TiS2 (P-3m1): theory against experiment

Cohesive energy. In the lab it is 326.2 kcal/mol, or 4.715 eV per atom (CdI2 type) and 4.94 eV per atom (heats of formation). Calculations give 4.75 eV/atom with the RPA on formation and cohesion (on r²SCAN's orbitals), 5.03 eV/atom with r2SCAN and 5.1 eV/atom with PBE.

Lattice constant c. In the lab it is 5.695 Å (CdI2 type, single crystal, X-ray diffraction). Calculations give 5.724 Å with rVV10 and 5.512 Å with PBE+D3(BJ).

Lattice constant a. Experiment gives 3.409 Å (powder X-ray diffraction), 3.407 Å (CdI2 type, single crystal, X-ray diffraction) and 3.41 Å (298 K, powder X-ray diffraction). Calculations give 3.357 Å with PBE+D3(BJ) and 3.44 Å with rVV10.

Volume. Measurements give 19.14 Å³/atom (diffraction) and 18.96 Å³/atom (diffraction). Calculations give 18.68 Å³/atom with rev-vdW-DF2, 18.5 Å³/atom with vdW-DF-cx, 19.29 Å³/atom with PBE+D2, 17.26 Å³/atom with LDA, 19.24 Å³/atom with r²SCAN+rVV10, 18.16 Å³/atom with vdW-DF-C09, 20.2 Å³/atom with r2SCAN, 17.93 Å³/atom with PBE+D3(BJ), 19.27 Å³/atom with optB88-vdW, 17.87 Å³/atom with HSE06+D3 and 22.2 Å³/atom with PBE.

Static dielectric constant. Experiment gives 80.1 (in the basal plane, lattice plus electronic part, without free carriers, infrared reflectivity). Calculations give 117.4 with r2SCAN.

Bulk modulus. Experiment gives 45.9 GPa (by x-ray diffraction under pressure). Calculations give 51.66 GPa with LDA, 44.89 GPa with optB88-vdW, 31 GPa with r2SCAN, 48.33 GPa with vdW-DF-C09 and 45.99 GPa with PBE+D3(BJ).

Density. In the lab it is 3.22 g/cm³ (hexagonal), 3.27 g/cm³ (C6) and 3.21 g/cm³ (polycrystal). Calculations give 3.458 g/cm³ with PBE+D3(BJ), 3.59 g/cm³ with LDA, 3.47 g/cm³ with HSE06+D3, 2.79 g/cm³ with PBE and 3.07 g/cm³ with r2SCAN.